Crystal  Space group  System  Method  Remark  Result  experiment
ferroelectric LiNbO3  R3c  +1% biaxial strain in the (11-20) plane  WC  without LO-TO splitting  top zone-centre optical mode 867 cm^-1  unstrained LiNbO3 (R-3): highest zone-centre phonon 738 cm⁻¹ (powder, Raman scattering)
tetragonal SnMoO4  #109  -  DFT-PBEsol  not the ground state  shear sound speed (polycrystalline) 3.707 km/s; Debye characteristic temperature from elastic data 543.5 K  -
trigonal Ga3AlPAs3  #156  -1% biaxial strain in the (0001) plane  PBE0  -  calculated Eg 2.5 eV  -
tetragonal CuGeAs2  #122  -  DFT-PBEsol  -  B0 77 GPa  -
monoclinic LaLuTa2O8  #5  -  DFT-HSE06  -  volume 13 Å³ per atom  -
WC  Fm-3m  -  r2SCAN-L  -  electronic density of states near the Fermi level (within about 0.2 eV) 0.547 states/eV per atom  -
trigonal CaScCu2Ge2  #164  -  DFT-HSE06  -  volume 19 Å³ per atom  -
trigonal Hf3S4Se2  #157  -  rev-vdW-DF2  -  me* 0.55 m0  -
rhombohedral Ag2Si  #166  -  MACE-MPA-0 (machine-learned potential)  -  B0 82 GPa  -
MgHg2Cd2S5  Imm2  on the lattice of MgHg2Zn2S5  DFT-HSE06  without LO-TO splitting  top zone-centre optical mode 409 cm^-1  -
Si4Ge3C  P-43m  -  LAK  doubtful: it includes the strain energy of another functional's geometry  energy of mixing ΔE_mix (reference states: SiC and SiGe, both in space group F-43m) 314.8 meV per atom  -
rhombohedral WRu3Ge4  #146  -  SevenNet-l3i5 (machine-learned potential)  -  min. optical phonon freq. at Γ (imag. as negative) 79.27 cm^-1  -
hexagonal Cd3SeTe2  #186  -  AM05  doubtful: it includes the strain energy of another functional's geometry  E_f -0.4 eV atom⁻¹  -
CaPtZnAl2  I4mm  -  r2SCAN-L  -  electronic density of states near the Fermi level (within about 0.2 eV) 0.483 states/eV per atom  -
Hf2ZrSSe5  Cm  +2% biaxial strain in the (001) plane  MACE-MPA-0+D3(BJ) (machine-learned potential)  -  strain-induced change in total energy 7.454 meV per atom; average in-plane stress (tensile positive) 2.420 GPa  -
hexagonal manganese germanium nitride  #194  -  PET-OMat-S (machine-learned potential)  -  E_f 0.0 eV atom⁻¹  -